DFT results

γ-BBe2FO3 by DFT-r2SCAN → magnetic moment 0.0 μB/atom
orthorhombic LaPtSi2(131) surface [Cmcm] by DFT-r2SCAN → work function φ 3.8 eV
monoclinic CsSbSnTe3 [P21/m] by r2SCAN+rVV10 → V/N 40 Å3/atom
tetragonal ErNi3Si(001) surface [I4mm], no spin by DFT-r2SCAN → surface energy per unit area 2.0 J m⁻²
rhombohedral FeMn2O6Sb [R3] by r2SCAN+U → V/N 11 Å3/atom
delafossite AlCuO2 [R-3m] by DFT-r2SCAN → bulk modulus K 188 GPa; vs experimental value: bulk modulus 200 GPa (high-pressure X-ray diffraction)
L21 Co2GeMn by DFT-r2SCAN → density ρ 8.87 g cm⁻³, formation energy with respect to competing phases -44 meV per atom, cohesive energy of the solid 4.40 eV/atom, total DOS at the Fermi energy 0.31 per eV per atom
cubic O7Pt2Tl2 [Fd-3m] by the RPA on formation and cohesion (on r2SCAN's orbitals) → atomisation energy per atom within the random phase approximation (RPA) 3.77 eV/atom, E_f (RPA) -0.79 eV/atom
cubic Al16Rh7Zr6 [Fm-3m] by DFT-r2SCAN → density ρ 6.11 g cm⁻³, formation energy with respect to competing phases -16 meV per atom, cohesive energy of the solid 5.37 eV/atom, total DOS at the Fermi energy 0.49 per eV per atom
hexagonal LiNbO2(0001) surface [P63/mmc] by DFT-r2SCAN → IP 1.3 eV
MnFe [Pmma] by DFT-r2SCAN (remark: not an altermagnet) → current spin polarization P (maximized over direction) 0.00 %, maximum altermagnetic spin splitting 0.00 eV, avg. altermagnetic splitting ΔE_avg 0.000 eV
orthorhombic Nb2O7Sr2 [Cmcm] by DFT-r2SCAN → density ρ 5.10 g cm⁻³, formation energy with respect to competing phases 5 meV per atom, cohesive energy of the solid 6.48 eV/atom; vs experimental value: Nb2O7Sr2 (Cmc21): density 5.1 g/cm³ (X-ray density)
orthorhombic AlFeO5Ti [Cmc21] by DFT-r2SCAN → magnetic moment 0.0 μB/atom
monoclinic O6TiV2 [Cm] by r2SCAN+U → calculated VBM–CBM gap 1.1 eV
orthorhombic AsHgNaO4 [Cmcm] by DFT-r2SCAN → density ρ 6.24 g cm⁻³, formation energy with respect to competing phases -24 meV per atom, cohesive energy of the solid 3.58 eV/atom
Cs2CoO3 [Cmce] by DFT-r2SCAN → magnetic moment 0.0 μB/atom
hexagonal B6Ta2Zr(10-12) surface [P6/mmm] by DFT-r2SCAN → surface energy per unit area 2.5 J m⁻²
monoclinic FHOSr [P21/m] by DFT-r2SCAN → V/N 14 Å3/atom
orthorhombic Be5NbRh6 [Immm], compare: mixture by PBEsol against the same mixture relaxed again → energy above the competing phase assemblage at the GGA-PBEsol level 1 meV per atom
hexagonal B2La3Ni13 [P6/mmm] by DFT-r2SCAN (remark: the magnetic order is undecided) → magnetic moment 0.0 μB/atom
orthorhombic Bi2Cs2O5 [Imma] by r2SCAN+rVV10 → V/N 19 Å3/atom
cubic CrErF6 [Fm-3m] by DFT-HSE06 (remark: 4f levels left out) → calculated VBM–CBM gap 5.8 eV
Cs2NaYCl6 [Fm-3m], (331) surface by r2SCAN+rVV10 (remark: perhaps lowered by a distortion) → surface energy per unit area 0.4 J m⁻²
TiVP [Pnma] by r2SCAN+rVV10, harmonic → softest optical mode frequency at the Γ point (r2SCAN, negative for an unstable mode) 169 1/cm, highest Γ-point phonon frequency without LO-TO splitting (r2SCAN) 476 1/cm, lowest r2SCAN vibrational frequency among modes that double the unit cell (negative for an imaginary mode) 99 1/cm, largest imaginary phonon frequency (r2SCAN, given as negative, 0 if none) 0 1/cm, highest frequency in the r²SCAN phonon dispersion 476 1/cm, first moment of the normalized r2SCAN phonon density of states 296 1/cm